DFT results

Sn2SSe (R-3m), -1% biaxial strain in the (11-20) plane by LAK => mean atomic volume 27.4 Å³ per atom
In$_{3}$Se$_{2}$S (Cm, no. 8) by PBE+D3(BJ) => mean atomic volume 28.4 Å³ per atom
Sn7Ge2Si7 (P3m1), at 3 GPa by DFT (r2SCAN) => mean atomic volume 25.3 Å³ per atom
ordered Zr$_{1.5}$Ti$_{1.5}$InC (P$\bar{4}$m2, no. 115) by MACE-MPA-0 (machine-learned potential) => mean atomic volume 17.2 Å³ per atom
FePtNi$_{2}$ (Pmm2, no. 25), -1.5% isotropic strain within the (001) plane by DFT-PBE => mean atomic volume 12.3 Å³ per atom
Heusler Ru2TiSn (Fm-3m) by DFT (r2SCAN) => mean atomic volume 15.3 Å³ per atom
tetragonal Sr₂RuSnO₆ (I4/m, No. 87), +4.5% uniaxial strain parallel to [110] by MACE-MPA-0 (machine-learned potential) => mean atomic volume 13.5 Å³ per atom
BiBr$_{3}$ (P6$_{3}$/m, no. 176) by BLYP (remark: doubtful: it relaxed to a cell whose proportions differ from the given one's by over 8%) => mean atomic volume 50.9 Å³ per atom; vs experiment: BiBr3 (C2/m): volume = 36.37 Å³/atom (diffraction)
3R-CuInO$_{2}$, +1.6% isotropic strain within the (10$\bar{1}$0) plane by PET-MAD-S 1.6 (machine-learned potential) => mean atomic volume 13.9 Å³ per atom; vs experiment: unstrained CuInO2 (R-3m): volume = 13.60 Å³/atom (diffraction)
Sn3Ge4C (P3m1), -0.75% biaxial strain in the (10-10) plane by SevenNet-0 (machine-learned potential) => mean atomic volume 23.9 Å³ per atom
CdSTe$_{4}$ (Pmn2$_{1}$, no. 31) by SevenNet-0 (machine-learned potential) (remark: doubtful: it relaxed to a cell whose proportions differ from the given one's by over 8%) => mean atomic volume 34.0 Å³ per atom
hexagonal K$_{3}$Sb, at p = 3 GPa by DFT (r2SCAN) => mean atomic volume 36.6 Å³ per atom; vs experiment: K3Sb (P63/mmc) at ambient pressure: volume = 42.02 Å³/atom (diffraction)
ordered In$_{0.25}$Al$_{0.75}$P$_{0.5}$As$_{0.5}$ (Pmm2, no. 25) by MACE-MPA-0 (machine-learned potential) => mean atomic volume 23.3 Å³ per atom
ordered In$_{0.5}$Ga$_{0.25}$Al$_{0.25}$N (Cm, no. 8), -1% [100] uniaxial strain by DFT-PBE => mean atomic volume 13.4 Å³ per atom
ordered Cd$_{0.5}$Zn$_{0.5}$S (Cm, no. 8) by PET-OMat-S (machine-learned potential) => mean atomic volume 23.0 Å³ per atom
rock salt CsCl (Fm$\bar{3}$m, no. 225), at p = 1 GPa by DFT (r2SCAN) => mean atomic volume 40.5 Å³ per atom; vs experiment: CsCl (Fm-3m) at ambient pressure: volume = 43.24 Å³/atom (diffraction)
MgCdZnO$_{3}$ (Imm2, no. 44) by MACE-MPA-0 (machine-learned potential) => mean atomic volume 13.7 Å³ per atom
YAlN$_{2}$ (P3m1, no. 156) by RPBE => mean atomic volume 14.7 Å³ per atom
MgHfTa$_{2}$O$_{8}$ (C2, no. 5), +1% [001] uniaxial strain by DFT-PBE => mean atomic volume 11.3 Å³ per atom
TiNbCu$_{4}$ (Amm2, no. 38), -0.5% isotropic strain within the (001) plane by DFT-PBEsol => mean atomic volume 13.2 Å³ per atom
BaSi$_{2}$ (P6/mmm, no. 191) by PET-OMAD-S (machine-learned potential) => mean atomic volume 24.4 Å³ per atom; vs experiment: volume = 26.87 Å³/atom (diffraction)
CoNiTi$_{2}$O$_{6}$ (R3, no. 146) by PET-OMat-S (machine-learned potential) => mean atomic volume 10.5 Å³ per atom
SnC (P6$_{3}$mc, no. 186) by PET-OMat-S (machine-learned potential) => mean atomic volume 16.4 Å³ per atom
BaHF (F$\bar{4}$3m, no. 216) by DFT (LDA) => mean atomic volume 18.9 Å³ per atom